* PdNi in Pmmn, #59, (0 0 1) surface, 21.6 Å thick film: vdW-DF-cx work function Φ 4.6 eV
* Ta2O5, (010) film, about 13 Å thick, with Se for the outermost O: WC D(E) averaged from about 0.2 eV below to about 0.2 eV above EF 0.384 states/eV per atom
* Ti4InC2Sb in P-6m2, #187, (11-20) surface, 6.4 Å thick film: DFT-PBE surface energy 1.8 J m⁻²
* InGaAl2P4 in Cm, (010) surface, 4.0 Å film: PET-MAD-S 1.6 (machine-learned potential) surface energy 0.7 J m⁻²
* Ge2Sc2Se2Te3 in Cm, #8, (0 1 0) surface, 5.7 Å thick film: DFT-PBEsol computed lowest direct band-gap energy E_dir 1.087 eV
* YCuAs2 in P4/nmm, #129: DFT (r2SCAN) E_form -0.9 eV/atom
* Al2BN3 in Amm2, #38: r2SCAN+rVV10 (remark: doubtful: it includes the strain energy of another functional's geometry) mixing enthalpy with respect to P-6m2 BN and P-6m2 AlN 120.2 meV/atom
* In3PAsSb in Imm2, #44, (0 1 0) surface, 6.6 Å thick film: DFT-PBE valence band maximum below the vacuum level 4.7 eV
* HfWC in P3m1, #156: DFT-PBEsol C13 143.8 GPa, C33 476.2 GPa, C44 105.0 GPa
* Au6CdZrSe4S2 in P1, #1: DFT-PBEsol E_form -0.3 eV/atom
* NiCuAl5 in R3m, #160: DFT-PBEsol D(E) averaged from about 0.4 eV below to about 0.4 eV above EF 0.386 states/eV per atom
* Ti2ZrSnO8 in I-4, #82: rigid-ion Morse (force field) compression modulus 173 GPa
* CaSnO2 in P4mm: DFT-PBEsol Voigt–Reuss–Hill shear modulus 11.83 GPa, Young's modulus (Voigt–Reuss–Hill average) 31.77 GPa, C11 75.87 GPa, C12 73.50 GPa, C13 18.80 GPa, C33 23.48 GPa
* alpha-elemental tin, neutral vacancy, 32-atom cell, μi = μi(pure element): DFT (r2SCAN) formation energy 2.4 eV [expt.: Sn (I41/amd): vacancy formation energy 0.54 eV (by Doppler broadening of positron annihilation)]
* W2Mo in I4/mmm, #139, (0 0 1) surface, 9.5 Å thick film: optB88-vdW surface energy 4.1 J m⁻²
* InGa3Se2S2 in P3m1, As substituting for Se (site 2 of 2), 1 in 8: PBE+D3(BJ) a 3.775 Å, lattice constant c 15.59 Å, average distance from the dopant site to its 3 nearest neighbors 2.406 Å, ΔV/V (per-atom volumes) -0.552 %
* alpha-pentatantalum trisilicide, Sb substitutional on Si (9-fold site), 16.7% Sb substitution: DFT (LDA) D(E) averaged from about 0.4 eV below to about 0.4 eV above EF 0.443 states/eV per atom
* ordered SbSBr0.5I0.5, Se substitutional on I in a sheet, 16.7% Se substitution: DFT-PBEsol (remark: doubtful) valence band maximum below the vacuum level 5.6 eV
* ordered Ta0.25Nb0.75As0.25P0.75 in Pmm2, #25, neutral Ta-on-Nb antisite (next to 2 As and 4 P), cell size N_atoms = 32: DFT-PBE D(E) averaged from about 0.4 eV below to about 0.4 eV above EF 0.250 states/eV per atom
* ordered Mg0.4Cd0.2Zn0.4O in Cm, #8, neutral O monovacancy (next to 4 Mg), cell size N_atoms = 30: DFT-PBE average nearest-neighbor outward relaxation at the defect site 0.071 Å, maximum host-atom displacement 0.076 Å
* ordered CdS0.5Se0.5 in R3m, #160, (11-20) surface, 4.2 Å thick film: DFT-PBEsol valence band maximum below the vacuum level 5.8 eV
* aluminum trihydride in Pnnm, #58, (0 1 0) surface, 11.0 Å thick film: PET-OMAD-S (machine-learned potential) surface energy 0.5 J m⁻²
* boron nitride, Si substitutional on B in a sheet, 1 of 16 replaced: HSE06@PBE (remark: doubtful) valence band maximum below the vacuum level 5.1 eV
* In4GaAs2Sb3 in R3m, (11-20) surface, 8.9 Å film: DFT-PBE (remark: doubtful: it includes the strain energy of another functional's geometry) surface energy 0.4 J m⁻²
* Ba2PCl in R-3m: DFT (r2SCAN) computed E_gap 1.2 eV
* HgSbS3 in P-1, #2, sheet, 1-layer: HSE06@PBE valence band maximum below the vacuum level 6.8 eV
* ordered Sn0.5Si0.5O2 in P21/c, #14: DFT-PBEsol a 5.277 Å, cell length b 4.550 Å, lattice constant c 5.287 Å, density ρ 5.925 g/cc, average nearest-neighbour interatomic distance 1.822 Å, interaxial angle β in the conventional cell 111.5 °
* CaBiS2F in P4/nmm, #129, sheet, 2L: PBEsol+D3(BJ) hole effective mass mh* harmonically averaged over directions 0.083 m_e
* α-NaFeO2-type potassium bismuth disulfide, neutral S monovacancy, 28-atom cell, μi = μi(pure element): r2SCAN+D4 formation energy 2.6 eV
* ZrS2, neutral S-on-Zr antisite in a sheet, under -0.75% of biaxial strain in its plane, 36-atom cell, S-rich: DFT-PBEsol formation energy 1.3 eV
* SnSi3C4 in P-43m: DFT (LDA) E_form 0.1 eV/atom
* thortveitite-type manganese(II) pyrovanadate: PBE+U highest spin magnetic moment among all atomic sites 4.633 Bohr magnetons [expt.: Mn2V2O7 (alpha, triclinic, P-1): ordered moment 5.19 μB (single crystal, for Mn, 4 K, single-crystal neutron diffraction refinement)]